Calculated properties

We ran PET-OMAD-S (machine-learned potential) on Ti2RuAl3 (space group P3m1) (remark: without LO-TO splitting) and found that its highest phonon wavenumber at q = 0 (without LO–TO splitting) is 377 cm⁻¹.
We ran PET-OMat-S (machine-learned potential) on Ru5Pb3 (space group Cmmm) (remark: without LO-TO splitting) and found that its highest phonon wavenumber at q = 0 (without LO–TO splitting) is 182 cm⁻¹.
We ran r²SCAN on Ba2SrO3 (space group Immm) (+1.5% uniaxial strain along [010]) (remark: without LO-TO splitting) and found that its highest phonon wavenumber at q = 0 (without LO–TO splitting) is 335 cm⁻¹.
We ran GGA-PBEsol on Al7N3Sb4 (space group R3) (remark: without LO-TO splitting) and found that its highest phonon wavenumber at q = 0 (without LO–TO splitting) is 594 cm⁻¹.
We ran r²SCAN on ordered Mg0.25Cd0.75O (space group P-43m) (+1.5% uniaxial strain along [110], other dimensions held) (remark: without LO-TO splitting) and found that its highest phonon wavenumber at q = 0 (without LO–TO splitting) is 494 cm⁻¹.
We ran SevenNet-0 (machine-learned potential) on Ag2CdSiSSe3 (space group Cm) (remark: without LO-TO splitting) and found that its highest phonon wavenumber at q = 0 (without LO–TO splitting) is 435 cm⁻¹.
When InAl4Sb3As2 (space group R3m) is calculated with SevenNet-0 (machine-learned potential) (remark: without LO-TO splitting), the highest phonon wavenumber at q = 0 (without LO–TO splitting) is 304 cm⁻¹.
We ran BEEF-vdW on rhombohedral Bi (space group R-3m) (-1.5% uniaxial strain along [1-100]) (remark: without LO-TO splitting) and found that its highest phonon wavenumber at q = 0 (without LO–TO splitting) is 108 cm⁻¹. Measurements on unstrained Bi (rhombohedral, R-3m) find a highest zone-centre phonon of 90 cm⁻¹ (single crystal, 300 K, Raman scattering).
When PbTe2 (space group I4/mcm) is calculated with r²SCAN (remark: without LO-TO splitting), the highest phonon wavenumber at q = 0 (without LO–TO splitting) is 180 cm⁻¹.
We ran GGA-PBEsol on Ta2Mo3 (space group I4/mmm) (on the lattice of W2Mo3) (remark: without LO-TO splitting) and found that its highest phonon wavenumber at q = 0 (without LO–TO splitting) is 281 cm⁻¹.
When RbRhSe2 (space group R3m) is calculated with PET-OMAD-S (machine-learned potential) (remark: without LO-TO splitting), the highest phonon wavenumber at q = 0 (without LO–TO splitting) is 230 cm⁻¹.
We ran HSE on Cd2HgMgS4 (space group Pmm2) (remark: without LO-TO splitting) and found that its highest phonon wavenumber at q = 0 (without LO–TO splitting) is 339 cm⁻¹.
We ran SevenNet-0 (machine-learned potential) on Rb3Cd2Cl7 (space group I4/mmm) (remark: without LO-TO splitting) and found that its highest phonon wavenumber at q = 0 (without LO–TO splitting) is 209 cm⁻¹.
When LaRh3Al2 (space group P6/mmm) is calculated with HSE (remark: without LO-TO splitting), the highest phonon wavenumber at q = 0 (without LO–TO splitting) is 389 cm⁻¹.
We ran GGA-PBEsol on TiNb2VN4 (space group Pmm2) (remark: without LO-TO splitting) and found that its highest phonon wavenumber at q = 0 (without LO–TO splitting) is 693 cm⁻¹.
When chalcostibite CuSbS2 (space group Pnma) (-1.2% biaxial strain in the (100) plane) is calculated with GGA-PBEsol (remark: without LO-TO splitting), the highest phonon wavenumber at q = 0 (without LO–TO splitting) is 353 cm⁻¹. In experiments on CuSbS2 (chalcostibite, Pnma), the highest zone-centre phonon is 335 cm⁻¹ (film, Raman).
We ran HSE06+D3 on LaHCl2 (space group R3m) (remark: without LO-TO splitting) and found that its highest phonon wavenumber at q = 0 (without LO–TO splitting) is 1108 cm⁻¹.
We ran PET-MAD-S 1.6 (machine-learned potential) on TiSi3C4 (space group P3m1) (remark: without LO-TO splitting) and found that its highest phonon wavenumber at q = 0 (without LO–TO splitting) is 889 cm⁻¹.
We ran PET-OMAD-S (machine-learned potential) on WVGeSi3 (space group Cm) (remark: without LO-TO splitting) and found that its highest phonon wavenumber at q = 0 (without LO–TO splitting) is 402 cm⁻¹.
We ran MACE-MPA-0 (machine-learned potential) on delafossite AgInO2 (space group R-3m) (+2% uniaxial strain along [11-20]) (remark: without LO-TO splitting) and found that its highest phonon wavenumber at q = 0 (without LO–TO splitting) is 519 cm⁻¹. As measured, unstrained AgInO2 (3-layer polytype, R-3m) has a highest zone-centre phonon of 614 cm⁻¹ (powder, Raman).
We ran r²SCAN on NiAgCu3 (space group R3m) (remark: without LO-TO splitting) and found that its highest phonon wavenumber at q = 0 (without LO–TO splitting) is 262 cm⁻¹.
When BaSrCa2O2Se2 (space group P3m1) is calculated with GGA-PBEsol (remark: without LO-TO splitting), the highest phonon wavenumber at q = 0 (without LO–TO splitting) is 546 cm⁻¹.
When Mg3BAsO3 (space group P63/mmc) is calculated with r²SCAN (remark: without LO-TO splitting), the highest phonon wavenumber at q = 0 (without LO–TO splitting) is 1385 cm⁻¹.
We ran GGA-PBEsol on Fr2RhF5 (space group P4/mmm) (-3% biaxial strain in the (001) plane, other dimensions held) (remark: without LO-TO splitting) and found that its highest phonon wavenumber at q = 0 (without LO–TO splitting) is 507 cm⁻¹.